Calculated properties

hexagonal Ni3Co (space group P-6m2) | r²SCAN+rVV10 | net magnetic moment μ: 1.0 μB per atom; vs experiment: Co0.25Ni0.75 (alloy, fcc, Fm-3m): saturation moment per atom = 0.876 μB (298 K)
Cr5Ni (space group Cmmm) | rMS-RPBEl (remark: doubtful) | net magnetic moment μ: 0.6 μB per atom
BaCoF6 (space group R-3m) | HISS | net magnetic moment μ: 0.6 μB per atom
MnHfF6 (space group R-3) | TM | net magnetic moment μ: 0.6 μB per atom
trigonal TaMo2VSe8 (space group P3m1), +1.5% uniaxial strain along [11-20], other dimensions held | rev-vdW-DF2 | net magnetic moment μ: 0.1 μB per atom
Mn2NiGe (space group P4/mmm) | BEEF-vdW | net magnetic moment μ: 1.2 μB per atom
tetragonal SnMnAg2S4 (space group I-4) | r2SCAN | net magnetic moment μ: 0.0 μB per atom
MnZnF4 (space group P-1) | SOGGA11 (remark: not the ground state) | net magnetic moment μ: 0.8 μB per atom
tetragonal FeMoV (space group P4/nmm), on the lattice of VCrFe | LAK (remark: doubtful) | net magnetic moment μ: 0.5 μB per atom
cubic PtFe3 (space group Pm-3n), spins up-up-down | r2SCAN | net magnetic moment μ: 0.8 μB per atom; vs experiment: Fe0.75Pt0.25 (Pm-3m): saturation moment per atom = 2.15 μB
monoclinic Fe2Sr2NaN3 (space group Cc), on the lattice of NaBa2Fe2N3 | HSE06 | net magnetic moment μ: 0.0 μB per atom
FeNi2Ga (space group Fm-3m), spins parallel | LDA (VWN) | net magnetic moment μ: 0.8 μB per atom; vs experiment: FeNi2Ga (orthorhombic martensite): saturation moment per atom = 0.792 μB (5 K)
KCuPS4 (space group I-4) | WC (remark: doubtful: the run may have ended in a false, metastable or unconverged electronic or spin state) | net magnetic moment μ: 0.0 μB per atom
tetragonal Cr2LaSi2 (space group I4/mmm), +1.6% uniaxial strain along [110] | PBEsol | net magnetic moment μ: 0.0 μB per atom
tetragonal Co8WTiTa2 (space group P-4m2), at 4 GPa | LDA | net magnetic moment μ: 0.1 μB per atom
tetragonal Au4Ni3 (space group I4/mmm), spins ferromagnetic | mBEEF | net magnetic moment μ: 0.3 μB per atom
Ni7Cu2 (space group P-62m) | SCAN+rVV10 | net magnetic moment μ: 0.5 μB per atom
stibivanite-2M (Sb2VO5), spins alternating (001) planes | LDA+U | net magnetic moment μ: 0.0 μB per atom
tetragonal MnRbAs (space group P4/nmm) | LDA | net magnetic moment μ: 0.0 μB per atom
cubic CoMoSi (space group F-43m) | PBEsol+SOC | net magnetic moment μ: 0.2 μB per atom
Fe3Ni (space group Immm) | PBEsol+SOC | net magnetic moment μ: 2.1 μB per atom
orthorhombic Sn2FeCa (space group Cmcm) | LDA | net magnetic moment μ: 0.0 μB per atom
FeB-type manganese monoboride, +1.5% biaxial strain in the (010) plane | LDA (VWN) | net magnetic moment μ: 0.9 μB per atom; vs experiment: unstrained MnB (Pnma): saturation moment per atom = 0.92 μB (10 K, vibrating sample magnetometry)
orthorhombic ZnMn3Ca4 (space group Pmm2), at 1.5 GPa | LDA | net magnetic moment μ: 1.3 μB per atom